Formula, Space group, System, experiment, Method, Remark, Result
LiYbW2O8, P2/c, -, volume 11.82 Å³/atom (diffraction), HSEsol, -, volume 12 Å^3/atom
TlAgSe2, P-31m, -, -, vdW-DF-cx, -, formation energy per atom 0.1 eV per atom
hcp Tc, -, -, "shear modulus 123 GPa (hcp, polycrystal, 298 K), Young's modulus 322 GPa (hcp), Poisson's ratio 0.31 (hcp)", r2SCAN+D4, -, isotropic shear modulus 134 GPa; tensile modulus (isotropic) 354 GPa; isotropic transverse contraction ratio 0.318; c11 516 GPa; c12 259 GPa; c13 196 GPa
LiV3O8, P2_1/m, -, volume 11.48 Å³/atom (diffraction), MS2, -, volume 11 Å^3/atom
kalininite (ZnCr2S4), -, -, -, PBE+D3, D3 may have made this false, spin magnetic moment of Cr 2.60 μB
orthorhombic InVO4, -, -, -, B3LYP, -, calculated minimum direct band gap 4.97 eV
Hg7InS6Cl5, P-1, -, -, B3LYP, it relaxed far from the starting structure, calculated minimum direct band gap 2.65 eV
orthorhombic Cr3C2, -, -, "formation enthalpy -88.8 kJ/mol (orthorhombic, 298 K)", r2SCAN0, -, formation energy per atom 0.3 eV per atom
CTGS (Ca3Ga3TaSi2O14), -, -, volume 12.35 Å³/atom (diffraction), SCAN, -, volume 12 Å^3/atom
FeOCl, Pmmn, -, -, B3LYP, it relaxed far from the starting structure; from a calculation that gave no moduli, c11 105 GPa; c12 39.6 GPa; c13 0.1 GPa; c33 0.5 GPa; c44 0.0 GPa; c66 42.3 GPa
inverse spinel CuFe2O4, Imma, -, -, DFT-LDA, -, spin magnetic moment of Cu 0.16 μB; spin magnetic moment of Fe 2.82 μB
hcp Hf, P6_3/mmc, -, "a = 3.206, c = 5.087 Å (hexagonal)", revPBE, -, lattice constant a 3.225 Å; c lattice constant 5.101 Å
rutile GeO2, -, -, "shear modulus 150.8 GPa (rutile structure, 298 K, isotropic average), Young's modulus 378 GPa (tetragonal), Poisson's ratio 0.256 (rutile, 293 K, Hill average of single-crystal elastic constants, ultrasonic pulse), C11 337.2 GPa (single crystal, ultrasonics), C12 188.2 GPa (rutile structure, 298 K), C13 187.4 GPa (single crystal, ultrasonics)", DFT (PBE), -, isotropic shear modulus 123 GPa; tensile modulus (isotropic) 307 GPa; isotropic transverse contraction ratio 0.248; c11 259 GPa; c12 140 GPa; c13 152 GPa
rock-salt RbBr, Fm-3m, -, static permittivity 4.83 (300 K), BLYP, -, static relative permittivity 6
Co3Al2Si3O12 garnet, -, -, -, HSE06+D3, D3 may have made this false; near a switch in D3, c33 328 GPa; c44 96.4 GPa; c66 96.4 GPa
YAG (Y3Al5O12), Ia-3d, -, "a = 12.01 Å (cubic, 300 K)", DFT (PBEsol), -, lattice constant a 11.992 Å
RbFeMo2O8, P-3m1, -, -, revPBE+D3, D3 may have made this false, highest vibrational frequency at Γ including longitudinal-transverse optical splitting 931 cm^-1
SmBiW2O9, Pnma, -, "volume 14.09 Å³/atom (293 K, diffraction)", DFT (PBE), -, volume 15 Å^3/atom
double perovskite Ba2MgWO6, -, -, -, "r2SCAN, harmonic", -, highest vibrational frequency at Γ including longitudinal-transverse optical splitting 811 cm^-1
1T-TiS2, -, -, volume 19.14 Å³/atom (diffraction), r2SCAN+D4, -, volume 19 Å^3/atom
Cr, Im-3m, -, volume 11.99 Å³/atom (diffraction), r2SCAN+D3, -, volume 13 Å^3/atom
ZnSe, -, r²SCAN-relaxed geometry, "band gap 2.58 eV (sphalerite, at Γ)", B3LYP, -, calculated E_gap 2.6 eV
CdI2-type MgI2, P-3m1, -, "formation enthalpy -364.1 kJ/mol, or -1.258 eV/atom (quoted from a thermochemical compilation)", r2SCAN-L, -, formation energy per atom -1.2 eV per atom
Tl2CeP2S7, P2_1/c, -, -, DFT (PBE), -, spin magnetic moment of Ce 0.97 μB